Calculated properties

BiCuBa (P-6m2, no. 187) by PET-OMAD-S (machine-learned potential) => ΔHf -0.5 eV atom⁻¹
YNa2SbO4 (P2/m, no. 10) by DFT-HSE06 => electron band mass 0.45 m0
SnIn2Se4 (C2/m, no. 12) by DFT-PBEsol => volume 27 Å3/atom
CuBiSeO (P4/nmm, no. 129), (001)-plane biaxial strain: +0.75% by DFT (LDA) (remark: doubtful: the gap is so narrow that the bands may be crossed or inverted) => computed smallest valence-to-conduction band gap at the same k-point 0.226 eV
Cu2InAlS4 (I-42m) by r2SCAN+D3(BJ)-ATM (remark: doubtful) => static dielectric constant ε0 9
TiAl2MgO6 (R-3, no. 148) by rigid-ion Morse (force field) => elastic constant C44 57.27 GPa, Poisson's ratio νH in the Hill approximation 0.293, longitudinal sound speed in the polycrystalline material 8.423 km/s, speed of sound (shear waves, polycrystal) 4.556 km/s, Debye characteristic temperature from elastic data 702.2 K
hafnon (HfSiO4), +0.5% [001] uniaxial strain by DFT-HSE06 (remark: without LO-TO splitting) => highest-frequency Γ mode without LO–TO splitting 1025 cm^-1 [observed: unstrained HfSiO4 (I41/amd): highest zone-centre phonon 1022 cm⁻¹ (powder, Raman spectroscopy)]
V2GeN (P63/mmc, no. 194), at the lattice parameters of Ti2GeN by DFT-r2SCAN => lowest q = 0 optical phonon frequency ν_opt (minus sign if imaginary) 56.60 cm^-1
La2SrS2H4 (I4/mmm, no. 139), at the lattice parameters of SrAc2S2H4 by PBEsol+D3(BJ)+SOC (remark: without LO-TO splitting) => highest-frequency Γ mode without LO–TO splitting 1015 cm^-1
CaCu2Ga3 (P6/mmm) by vdW-DF2 => ΔHf -0.2 eV atom⁻¹
InHg2AgSe4 (I-42m, no. 121) by DFT-HSE06 => ΔHf -0.4 eV atom⁻¹
Pd2Si3 (P63/mmc, no. 194), at the lattice parameters of Ni2Si3 by DFT (LDA) => density of states within about 0.2 eV of the Fermi energy 0.212 states/eV per atom
ordered RuGe0.25Si0.75 (R3, no. 146), pressure: 8 GPa by DFT-PBEsol => computed electronic band gap 0.2 eV
Au2AgGa (I4/mmm) by WC => density of states within about 0.2 eV of the Fermi energy 0.339 states/eV per atom, average Fermi velocity 10.52 10⁵ m/s
VTiGe (P4/nmm, no. 129) by PET-OMat-S (machine-learned potential) (remark: without LO-TO splitting) => highest-frequency Γ mode without LO–TO splitting 306 cm^-1
baddeleyite-type HfO2 by LAK (remark: doubtful: it includes the strain energy of another functional's geometry) => energy relative to the Pca21 phase -25.46 meV per atom